{"compound": "triclinic Tl2HgPaBr6", "space_group": "P1, #1", "method": "r²SCAN+rVV10", "total magnetic moment per atom [μB per atom]": 0.10}
{"compound": "Ba2SrS3", "space_group": "Immm", "method": "r²SCAN+rVV10 shifted to the HSE06 gap", "absorption threshold for vertical transitions at α = 1 μm⁻¹ [eV]": 3.38, "computed absorption onset relative to the band gap [eV]": 0.20, "absorption threshold for vertical transitions at α = 10 μm⁻¹ [eV]": 3.69, "direct-transition absorption coefficient α(589 nm) [per μm]": 0.00, "theoretical maximum power conversion efficiency of a 0.5 μm thick solar cell from direct absorption [%]": 1.7}
{"compound": "rhombohedral Sr2CaRh3O8", "space_group": "R3m, #160", "method": "r²SCAN", "Vzz at the Ca nucleus [×10²¹ V/m²]": 0.81, "asymmetry parameter of the electric field gradient at Ca": 0.00, "Ca NQCC (absolute value) [MHz]": 0.795, "highest-frequency Ca NQR line [MHz]": 0.170, "Vzz at the Rh nucleus [×10²¹ V/m²]": 5.25, "asymmetry parameter of the electric field gradient at Rh": 0.17}
{"compound": "orthorhombic SrBiGaO4", "space_group": "Cmcm, #63", "method": "r²SCAN", "bulk/shear modulus ratio": 3.29, "compressional wave velocity [km/s]": 4.29, "transverse sound velocity [km/s]": 2.00, "Debye-averaged speed of sound [km/s]": 2.25, "θD [K]": 266, "κL,min [W m-1 K-1]": 0.73}
{"compound": "monoclinic C15H17Cl2NO", "space_group": "Cc, #9", "method": "r²SCAN+rVV10", "number of electrons in occupied 2p states per C atom": 2.8, "centroid of the occupied C 2p PDOS (E_VBM = 0) [eV]": -5.11, "number of electrons in occupied 1s states per H atom": 0.7, "centroid of the occupied H 1s PDOS (E_VBM = 0) [eV]": -5.60, "number of electrons in occupied 2p states per O atom": 4.5, "centroid of the occupied O 2p PDOS (E_VBM = 0) [eV]": -3.91}
{"compound": "face-centered cubic Gd", "measured": "Gd (phase not stated): saturation moment per atom = 7.55 μB (crystalline Gd)", "method": "r²SCAN", "total magnetic moment per atom [μB per atom]": 0.00}
{"compound": "tetragonal Fr4HfTe4", "space_group": "I-42m, #121", "method": "HSE06", "computed electronic band gap [eV]": 3.01}
{"compound": "rhombohedral PaTi6Sn4", "space_group": "R-3m, #166", "system": "tin-119 Mössbauer spectra", "method": "r²SCAN", "site-averaged isomer shift δIS (CaSnO3 or SnO2 reference) [mm/s]": 1.68}
{"compound": "NdNiO2", "space_group": "P4/mmm", "method": "HSE06", "remark": "4f levels left out", "computed electronic band gap [eV]": 0.00}
{"compound": "tetragonal SrPt2GaSi", "space_group": "P4/nmm, #129", "method": "r²SCAN", "Vzz at the Sr nucleus [×10²¹ V/m²]": 3.18, "asymmetry parameter of the electric field gradient at Sr": 0.00, "Sr NQCC (absolute value) [MHz]": 23.5, "highest-frequency Sr NQR line [MHz]": 3.91, "Vzz at the Ga nucleus [×10²¹ V/m²]": -2.37, "asymmetry parameter of the electric field gradient at Ga": 0.00}
{"compound": "Y5BTe2", "space_group": "Pbam", "method": "r²SCAN+rVV10", "Vzz at the B nucleus [×10²¹ V/m²]": -0.50, "asymmetry parameter of the electric field gradient at B": 0.97, "B NQCC (absolute value) [MHz]": 0.489, "highest-frequency B NQR line [MHz]": 0.280, "Vzz at the Te nucleus [×10²¹ V/m²]": -7.19, "asymmetry parameter of the electric field gradient at Te": 0.73}
{"compound": "rhombohedral CaCu2Si", "space_group": "R3m, #160", "method": "r²SCAN", "hyperbolic bandwidth [eV]": 0.10, "interband ε2 averaged over 800–2500 nm": 16}
{"compound": "monoclinic KAgBiCl5", "space_group": "C2/c, #15", "method": "r²SCAN+rVV10", "number of electrons in occupied 3p states per K atom": 6.0, "centroid of the occupied K 3p PDOS (E_VBM = 0) [eV]": -12.23, "number of electrons in occupied 4d states per Ag atom": 9.9, "centroid of the occupied Ag 4d PDOS (E_VBM = 0) [eV]": -1.57, "number of electrons in occupied 6s states per Bi atom": 2.0, "centroid of the occupied Bi 6s PDOS (E_VBM = 0) [eV]": -9.39}
{"compound": "Zr5Si2Sb2", "space_group": "Cmce", "method": "r²SCAN", "real part of the dielectric function at 633 nm": 3.6, "optical dielectric constant (imaginary part, 633 nm)": 14}
{"compound": "ThPuO4", "space_group": "R-3m", "method": "r²SCAN+U", "mean Bader atomic volume of thorium [Å^3]": 16.9, "mean Bader atomic volume of plutonium [Å^3]": 15.5, "mean Bader atomic volume of oxygen [Å^3]": 12.8}
{"compound": "Rb3WF6", "space_group": "P4/mnc", "method": "r²SCAN+U", "magnitude of the W spin magnetic moment with spin-orbit coupling [Bohr magnetons]": 1.49, "total spin magnetic moment with spin-orbit coupling [μB per formula unit]": 2.96}
{"compound": "triclinic NiSi3P2", "space_group": "P1, #1", "method": "r²SCAN", "imaginary dielectric function ε2 (interband only) at 0.5 eV": 0.19, "imaginary dielectric function ε2 (interband only) at 0.75 eV": 0.66, "imaginary dielectric function ε2 (interband only) at 1 eV": 6.3, "imaginary dielectric function ε2 (interband only) at 1.25 eV": 11, "imaginary dielectric function ε2 (interband only) at 1.5 eV": 13, "imaginary dielectric function ε2 (interband only) at 2 eV": 15}
{"compound": "TmZn3P3", "space_group": "P63/mmc", "method": "r²SCAN", "mean atomic volume [Å^3/atom]": 19.0}
{"compound": "Pd8Cu2Al", "space_group": "C2/m", "method": "r²SCAN", "Vzz at the Cu nucleus [×10²¹ V/m²]": -0.70, "asymmetry parameter of the electric field gradient at Cu": 0.51, "Cu NQCC (absolute value) [MHz]": 3.71, "highest-frequency Cu NQR line [MHz]": 1.94, "Vzz at the Al nucleus [×10²¹ V/m²]": 0.52, "asymmetry parameter of the electric field gradient at Al": 0.37}
{"compound": "tetragonal YTiNi2", "space_group": "P4/mmm, #123", "method": "r²SCAN", "Ti–Ni nearest-neighbor distance [angstrom]": 2.54, "Y–Ni nearest-neighbor distance [angstrom]": 3.00}
{"compound": "rhombohedral RbTl(SeO4)2", "space_group": "R-3, #148", "method": "r²SCAN", "effective hole mass parallel to the ab plane [mₑ]": 5.8, "effective hole mass along the crystallographic c axis [mₑ]": 3.9}
{"compound": "orthorhombic La2UN4", "space_group": "Pbam, #55", "method": "r²SCAN", "U–N nearest-neighbor distance [angstrom]": 2.06, "La–N nearest-neighbor distance [angstrom]": 2.49}
{"compound": "Hf2CuAl3", "space_group": "P63/mmc", "method": "r²SCAN", "maximum ρλ over the transport axes [×10⁻¹⁶ Ω m²]": 22.2, "degree of transport spin polarisation [%]": -29}
{"compound": "orthorhombic Tm3Cu4Ge4", "space_group": "Immm, #71", "method": "r²SCAN", "R(450 nm) [%]": 47, "R(550 nm) [%]": 45, "R(633 nm) [%]": 48, "R(650 nm) [%]": 50}
{"compound": "cubic YPdCu4", "space_group": "F-43m, #216", "method": "r²SCAN", "remark": "metallic, and in good metals electrons carry most of the heat", "bulk/shear modulus ratio": 2.87, "compressional wave velocity [km/s]": 4.73, "transverse sound velocity [km/s]": 2.30, "Debye-averaged speed of sound [km/s]": 2.59, "θD [K]": 317, "κL,min [W m-1 K-1]": 0.88}
{"compound": "tetragonal Nb2VSi2", "space_group": "P4/mbm, #127", "method": "r²SCAN", "density of states at the Fermi energy [per eV per atom]": 0.40}
{"compound": "Tl3UI2F6", "space_group": "C2/m", "method": "r²SCAN+U", "local magnetic moment on U [Bohr magnetons]": 0.88}
{"compound": "SrPt2S4", "space_group": "P21/m", "method": "r²SCAN", "stiffness coefficient c44 [GPa]": 15.6, "stiffness coefficient c55 [GPa]": 26.1, "stiffness coefficient c66 [GPa]": 24.8, "stiffness coefficient c15 [GPa]": -9.3, "stiffness coefficient c25 [GPa]": -15.3, "stiffness coefficient c35 [GPa]": 0.0}
{"compound": "tetragonal FePd3", "space_group": "I4/mmm, #139", "measured": "FePd3 (atomically ordered cubic (Cu3Au type), Pm-3m): bulk modulus = 183 GPa (high-pressure powder neutron diffraction)", "method": "r²SCAN", "normalized volume derivative of the magnetic moment, (V/M)(dM/dV)": 0.14, "bulk modulus of elasticity [GPa]": 184}
{"compound": "tetragonal Sc4CoPd3", "space_group": "P4/mmm, #123", "method": "r²SCAN", "total magnetic moment per atom [μB per atom]": 0.00}
{"compound": "tetragonal YbAuGaAl2", "space_group": "I4mm, #107", "method": "r²SCAN", "abs. cross section per particle volume (small sphere in water, 400–700 nm) [μm²/μm³]": 12, "abs. cross section per particle volume (small sphere in water, 700–1350 nm) [μm²/μm³]": 6.4}
{"compound": "monoclinic Na2Ge3P3", "space_group": "C2/m, #12", "method": "r²SCAN", "Bader partial charge averaged over Na sites [e]": 0.85, "Bader partial charge averaged over Ge sites [e]": 0.37, "Bader partial charge averaged over P sites [e]": -0.93}